DFT results

## ordered Hg0.5Cd0.5S (P6_3mc, hexagonal)
DFT (LDA) results
volume: 25 Å³/atom

## ZrSSe (P3m1, trigonal)
PBE+D3(BJ) results
volume: 23 Å³/atom

## GaAlSe3 (R-3)
DFT-PBEsol results
lowest optical phonon at the zone centre (negative if imaginary): 63.78 cm⁻¹

## Sn6S5Se (P-3m1, trigonal)
MACE-MPA-0 (machine-learned potential) results
shear modulus (Hill average): 20.47 GPa
Young's modulus (Hill average): 54.69 GPa
elastic constant C11: 81.41 GPa
elastic constant C12: 37.10 GPa
elastic constant C13: 47.81 GPa
elastic constant C33: 71.64 GPa

## hafnium platinum silicide HfPtSi (F-43m, cubic)
DFT-PBEsol results
formation energy: -1.1 eV/atom

## BiSbTe3, sheet
r2SCAN+D3(BJ) results
ionization potential: 5.4 eV

## YBiV2O8 (I-4m2), -3% biaxial strain in the (110) plane
DFT-PBEsol results
strain normal to the (110) plane: 4.283 %

## Ni4MgGe (P-6m2), at 15 GPa
DFT-PBE results
density of states within about 0.2 eV of the Fermi level: 0.574 states/eV per atom

## rutile-type ruthenium dioxide, under biaxial strain of +2.4% in the (001) plane
GFN1-xTB (tight binding) results
volume: 11 Å³/atom
experiment: unstrained RuO2 (P42/mnm): volume 10.45 Å³/atom (diffraction)

## ordered MoSe1.75Te0.25 (Pm, monoclinic), under biaxial strain of +4.5% in the (001) plane
SevenNet-0+D3(BJ) (machine-learned potential) results
volume: 22 Å³/atom

## chalcopyrite silver gallium sulfide (I-42d, tetragonal), starting from the I-42d structure
DFT-PBE results
volume: 22 Å³/atom
experiment: volume 21.15 Å³/atom (diffraction)

## calcium manganese fluoride CaMnF4 (I4/mcm, tetragonal)
hybrid DFT (HSE06) results
magnetic moment: 0.8 μB/atom

## PtPdNi2 intermetallic (C2/m, monoclinic), uniaxial [100] strain of -2%
DFT-PBEsol results
density of states within about 0.2 eV of the Fermi level: 1.465 states/eV per atom
mean Fermi velocity: 2.575 10⁵ m/s
spin polarisation near the Fermi level: -66.02 %
largest spin moment on one atom: 0.771 μB
energy relative to the unstrained cell: 5.013 meV/atom
uniaxial stress, positive in tension: -6.401 GPa

## tungsten molybdenum rhenium sulfide WMo2ReS8 (Pmm2, orthorhombic)
DFT (LDA) results
volume: 17 Å³/atom

## SnPbSeTe (P4/mmm, tetragonal)
DFT-PBE results
volume: 32 Å³/atom

## ordered ZrNiGe1.5Si0.5 (Pm, monoclinic)
MACE-MPA-0 (machine-learned potential) results
volume: 16 Å³/atom

## MnAgSi3O8 (Pc, monoclinic)
PBE+U results
volume: 14 Å³/atom

## CoNiAl2 intermetallic (P3m1, trigonal)
DFT-PBEsol results
volume: 13 Å³/atom

## ordered Mg0.25Cd0.5Zn0.25Se (Imm2, orthorhombic)
DFT-PBEsol results
formation energy: -0.7 eV/atom

## wurtzite ZnS (P63mc)
r2SCAN+D3(BJ) results
volume: 19 Å³/atom
experiment: volume 19.81 Å³/atom (diffraction)

## hcp lanthanum (P6_3/mmc, hexagonal), under biaxial strain of +2% in the (0001) plane
DFT (LDA) results
lattice constant a: 3.637 Å
lattice constant c: 5.804 Å
density: 6.937 g/cm³
mean distance to the nearest neighbour: 3.582 Å
shortest distance from La to its first shell of neighbours: 3.582 Å
longest distance from La to its first shell of neighbours: 3.637 Å
experiment: unstrained La (double hexagonal, P63/mmc): density 6.166 g/cm³ (298 K)

## vanadium tantalum oxide VTaO4 (P2_1, monoclinic)
DFT-PBE results
density: 7.809 g/cm³
mean distance to the nearest neighbour: 2.016 Å
lattice constant a: 4.993 Å
lattice constant b: 5.024 Å
lattice constant c: 5.115 Å
β of the conventional cell: 101.3 °

## AlInGa4As6 (Cm), +1.2% biaxial strain in the (001) plane
DFT-PBEsol results
calculated smallest direct gap: 0.305 eV

## NbWS2Se2 (P3m1), -1.6% biaxial strain in the (0001) plane
PBE+D3(BJ) results
volume: 19 Å³/atom